Simulation summary

Na2CdGeO4 [I-42m, No. 121] by r2SCANh => magnetization M 0.00 Bohr magnetons per atom
ZrSiSb [P4/nmm, No. 129], compare: mixture by GGA-PBEsol => V_PBEsol 19.80 A^3/atom, PBEsol formation energy -0.686 eV/atom
Ni4SiB [P-6, No. 174] by r²SCAN => volume 9.7 A^3/atom
CuMg2NiO4 [P2/m, No. 10] by r2SCAN+U => volume 9.4 A^3/atom
Co2FeS4 [Imma] by r²SCAN => magnetization M 0.23 Bohr magnetons per atom
Na2Ti(BO3)2 [R-3m, No. 166] by r2SCAN+rVV10 => crystallographic density D_x 3.09 g cm⁻³, E_compound − E_competing phases 18 meV atom⁻¹, E_coh 6.06 eV/atom
RbBa2Nb3O10 [P1, No. 1] by r²SCAN => heat of formation -3.01 eV/atom
nickel tellurite [R-3, No. 148] by r2SCAN+rVV10 => volume 14.2 A^3/atom
NaNbO3 [I4/mcm] by r²SCAN => volume 11.9 A^3/atom; vs observed: NaNbO3 (Pbcm): volume = 11.89 Å³/atom (diffraction)
CuZnGaS3 [C2221] by r²SCAN => crystallographic density D_x 4.32 g cm⁻³, E_compound − E_competing phases 3 meV atom⁻¹, E_coh 3.64 eV/atom
YAcPdSe2S [Cmcm, No. 63], compare: mixture by PBEsol against the same mixture => formation energy with respect to competing phases (PBEsol) -49 meV atom⁻¹
Na2ZnS2 [P4_2/mcm, No. 132] by HSE06 => magnetization M 0.00 Bohr magnetons per atom
Li2BeO2 [Amm2] by r2SCAN+rVV10 => calculated band-gap energy 3.31 eV
ZnMnCrO4 [C2/c, No. 15], element: Mn by r2SCAN+U+V (U and V by linear response) => largest atomic magnetic moment from r²SCAN+U+V 3.43 μB
CuNiF5 [C2, No. 5] by r2SCAN+U => crystallographic density D_x 4.74 g cm⁻³
LiBaSb [P6_3/mmc, No. 194] by HSE06 => volume 31.8 A^3/atom; vs observed: volume = 31.22 Å³/atom (293 K, diffraction)